DFT results

NiAu3 [P4/mmm], -3% biaxial strain in the (001) plane
functional: HSE06 hybrid DFT
mean density of states in a window of roughly ±0.2 eV centred on EF: 0.362 states/eV per atom
average band velocity magnitude at EF: 7.210 10⁵ m/s
energy difference ΔE with respect to the unstrained lattice: 5.141 meV/atom
avg. in-plane stress (+ = tension): -1.997 GPa

Ti2Hf3WC3 [P3m1]
functional: DFT-LDA
formation energy per atom: -0.56 eV per atom

SrCaNCl [R-3m]
functional: r²SCAN+D4
static k value: 12.9

LuSbO2 [C2/m]
functional: DFT (PBEsol)
mean density of states in a window of roughly ±0.4 eV centred on EF: 0.188 states/eV per atom
highest zone-center phonon frequency of the computed cell: 564.5 1/cm

SeO2 [P41212]
functional: MS-B86bl
formation energy per atom: -0.53 eV per atom
experiment: SeO2 (P42/mbc): formation enthalpy -236.1 kJ/mol, or -0.8157 eV/atom (298 K)

Ga3AlSb3As [Cm]
functional: HSE06 hybrid DFT
mean nearest-neighbour (NN) distance of gallium for a coordination number of 4: 2.612 Å

CuCdGaS3 [Cm], ε_biax = +1.5% in the (001) plane
functional: r2SCAN meta-GGA
cell length a: 13.05 Å
unit-cell parameter b: 3.906 Å
unit-cell parameter c: 5.457 Å
ρ_calc: 4.520 g/cc
mean nearest-neighbour distance: 2.323 Å
minimum distance from Ga to its nearest neighbors: 2.249 Å

NaIrTe2 [P-3m1]
functional: DFT (PBEsol)
average electron effective mass: 0.22 mₑ

Mg3CdPt4In4 [P-43m]
functional: PET-OMAD-S (machine-learned potential)
compression modulus: 89 GPa

TiP-type zirconium monoarsenide, external pressure of 10 GPa
functional: r2SCAN meta-GGA
change in cell volume: -6.678 %

TiPtSi [F-43m]
functional: MACE-MPA-0 (machine-learned potential)
volume: 17.1 Å³ per atom

Nb2Zr4B3C [C2]
functional: r2SCAN meta-GGA
wavenumber of the lowest-lying optical phonon at the Brillouin zone centre (negative if imaginary): 133.8 1/cm

Ni6Zn2C [Fm-3m]
functional: PET-OMat-S (machine-learned potential)
wavenumber of the lowest-lying optical phonon at the Brillouin zone centre (negative if imaginary): 104.1 1/cm

MgZnCd2Te3Se [Cm]
functional: DFT (PBEsol)
formation energy per atom: -0.54 eV per atom

CaMg2Sb2 [P-3m1]
functional: r2SCAN meta-GGA
mean κ_lat (T = 300 K): 5.490 W/mK
lattice contribution to the thermal conductivity normal to the c axis at 300 K: 5.739 W/mK
lattice thermal conductivity parallel to c (300 K): 4.992 W/mK
average κL at 300 K (isotopically pure): 5.566 W/mK
experiment: thermal conductivity 4.55 W/(m K) (polycrystal, 295 K, laser flash)

TiMo6 [R-3m]
functional: HSE12s
volume: 15.3 Å³ per atom

CaLaPt2Zn2 [P-3m1]
functional: DFT (PBEsol)
remark: without LO-TO splitting
highest Γ-point phonon frequency: 206 1/cm

Ge7Si3 [Imm2]
functional: PET-MAD-S 1.6 (machine-learned potential)
ΘD (elastic): 366.3 K

WTi3C4 [P-6m2]
functional: DFT (PBEsol)
remark: without LO-TO splitting
highest Γ-point phonon frequency: 679 1/cm

SrLaCuGa [F-43m], with the lattice vectors of CaLaCuGa
functional: rVV10
mean density of states in a window of roughly ±0.2 eV centred on EF: 0.679 states/eV per atom
average band velocity magnitude at EF: 4.562 10⁵ m/s

anti-Ruddlesden–Popper Ca4As2O [I4/mmm]
functional: r2SCAN meta-GGA
wavenumber of the lowest-lying optical phonon at the Brillouin zone centre (negative if imaginary): 107.2 1/cm

Hg2SnPbAs4 [I-42m]
functional: HSE06 hybrid DFT
volume: 29.2 Å³ per atom

La2PtNiZn4 [Amm2]
functional: HSE12
volume: 19.7 Å³ per atom

CaInCl3 [Cmcm]
functional: G0W0+BSE
ground-state direct-exciton binding energy: 0.809 eV
excitation energy of the lowest-lying bright excitonic state: 4.990 eV
BSE refractive index at 589 nm: 1.987

Ta3Ti2CN4 [P-6m2]
functional: DFT-LDA
mean density of states in a window of roughly ±0.2 eV centred on EF: 0.575 states/eV per atom
maximum site-projected spin moment: 0.000 μ_B

Ag3TaSSe3 [R3m]
functional: r2SCAN meta-GGA
cell length a: 8.639 Å
unit-cell parameter c: 11.00 Å
ρ_calc: 5.421 g/cc
mean nearest-neighbour distance: 2.455 Å

Nb3RuN4 [P-3m1]
functional: DFT (PBEsol)
wavenumber of the lowest-lying optical phonon at the Brillouin zone centre (negative if imaginary): 116.9 1/cm
phonon-limited basal-plane resistivity at 300 K: 56.20 μΩ·cm
c-axis resistivity due to electron-phonon scattering at 300 K: 223.9 μΩ·cm
electron-phonon interaction constant lambda: 1.098
mean free path of electrons at 300 K: 2.134 nm

CaBeSi [F-43m]
functional: HSE06 hybrid DFT
calculated energy gap: 1.11 eV

LaCuNiP2 [I-4m2]
functional: DFT (PBEsol)
formation energy per atom: -0.93 eV per atom

silver (Ag), -2% [110] uniaxial strain
functional: MEAM (force field)
energy difference ΔE with respect to the unstrained lattice: 2.251 meV/atom
uniaxial stress (tension positive): -2.257 GPa

InAlTe2 [I4/mcm]
functional: SG4
volume: 28.1 Å³ per atom

Ga5P4Sb [Cm]
functional: optB88-vdW
calculated energy gap: 0.77 eV